Computed values

[GW (G0W0@r²SCAN)] Cd4Mg2S3Se2Te (space group Cm, monoclinic), shear strain of +5.4% between the [100] and [010] directions: calculated band gap = 2.14 eV
[PET-OMAD-S (machine-learned potential)] Pt2Ge2TeSe (space group P21), +1% uniaxial strain along [010]: cell volume per atom = 19.5 Å³/atom
[HSE] Fe5Sn (space group C2/m, monoclinic), ferromagnetic configuration: density of states N(E) averaged over approximately EF ± 0.2 eV = 0.333 states/eV per atom, spin polarisation near the Fermi level = -34.37 %, maximum atom-resolved spin moment = 2.949 μB
[GGA-PBEsol] CuInTe2 (space group I-42d): cell volume per atom = 29.6 Å³/atom [measured: volume 29.33 Å³/atom (diffraction)]
[PET-MAD-S 1.6 (machine-learned potential)] Rh5Sn3 (space group Cmmm): lowest Γ-point phonon frequency excluding acoustic modes (imaginary reported as negative) = 43.90 1/cm
[HSE] IrRh7 (space group Fm-3m, cubic): lowest Γ-point phonon frequency excluding acoustic modes (imaginary reported as negative) = 126.6 1/cm
[r²SCAN] Al3BNP3 (space group Cm), +2% biaxial strain in the (010) plane, other dimensions held: threshold energy for strong absorption (10 per micrometer) = 2.744 eV, reflectance at 589 nm = 28.13 %, refractive index at a wavelength of 589 nm = 3.252, optical constant k at λ = 589 nm = 0.141, refractive index at a wavelength of 193 nm = 2.108, optical constant k at λ = 193 nm = 2.651
[r²SCAN+D3(BJ)] Ta2Se (space group P4/nmm), -1% biaxial strain in the (001) plane: ε⊥ (normal to the (001) plane) = 0.912 %
[PET-MAD-S 1.6 (machine-learned potential)] Mg3Se2SnTe2 (space group R3m, rhombohedral): cell volume per atom = 25.0 Å³/atom
[HSE06+D3(BJ)] C5H5ClISb (space group P21/m, monoclinic): calculated band gap = 2.00 eV
[GGA-PBEsol] AlGa2O6Sc (space group C2/m, monoclinic): cell volume per atom = 10.1 Å³/atom
[GGA-PBEsol] Rb2Si3Te5 (space group C2/m, monoclinic): ΔHf = -0.28 eV per atom